First-principles data

## CsH2F3 (C2)
r²SCAN results
volume: 17 Å3/atom

## Nb2PI2 (P-3m1)
PBE results
volume: 27 Å3/atom

## NdRe2B2 (Fddd)
r²SCAN results
volume: 15 Å3/atom

## Cs2NaTlF6 (Fm-3m)
r²SCAN results
volume: 18 Å3/atom

## KNbWO6 (Cc)
r²SCAN results
volume: 16 Å3/atom

## Ba2OIF (Cmme)
r²SCAN+rVV10 results
volume: 28 Å3/atom

## Ti3Mn3BP2 (P-62m)
r²SCAN results
volume: 12 Å3/atom

## AlVO2F4 (Pc)
r²SCAN+rVV10 results
volume: 11 Å3/atom

## Th2Be2AlSi (Imm2)
r²SCAN results
volume: 20 Å3/atom

## PtTe (P63/mmc)
r²SCAN+rVV10 results
volume: 22 Å3/atom
observed: volume = 19.93 Å³/atom (diffraction)

## sodium tetrachlorozincate (Na2ZnCl4) (I-42m)
r²SCAN+rVV10 results
volume: 29 Å3/atom

## pyrargyrite (silver thioantimonite) (R3c)
r²SCAN results
volume: 23 Å3/atom
observed: volume = 21.94 Å³/atom (diffraction)

## YAlSi (Cmcm)
r²SCAN results
volume: 20 Å3/atom
observed: volume = 19.57 Å³/atom (diffraction)

## RhSe (P63/mmc)
r²SCAN results
volume: 17 Å3/atom
observed: volume = 15.95 Å³/atom (diffraction)

## Heusler LuPd2Pb
r²SCAN results
volume: 19 Å3/atom

## LiMg2ReO6 (R3)
r²SCAN results
volume: 10 Å3/atom

## SnF2 (Cmcm)
rev-vdW-DF2 results
volume: 18 Å3/atom
observed: SnF2 (P212121): volume = 18.11 Å³/atom (diffraction)

## zirconium oxysulfide (ZrOS) (P213)
rev-vdW-DF2 results
volume: 16 Å3/atom
observed: volume = 15.40 Å³/atom (diffraction)

## Mn2Fe3B4 (Immm)
r²SCAN results
volume: 9 Å3/atom

## VWP2 (P-3m1)
r²SCAN results
volume: 14 Å3/atom

## La3Au2Sb3 (P-6m2)
r²SCAN+rVV10 results
volume: 29 Å3/atom

## AuGaGeSe4 (I-4)
r²SCAN+rVV10 results
volume: 24 Å3/atom

## LaRhZn2Al2 (Cmmm)
PBEsol results
volume: 18 Å3/atom

## copper(I) chloride (CuCl) (I4/m)
r²SCAN results
volume: 23 Å3/atom
observed: CuCl (P63mc): volume = 21.25 Å³/atom (diffraction)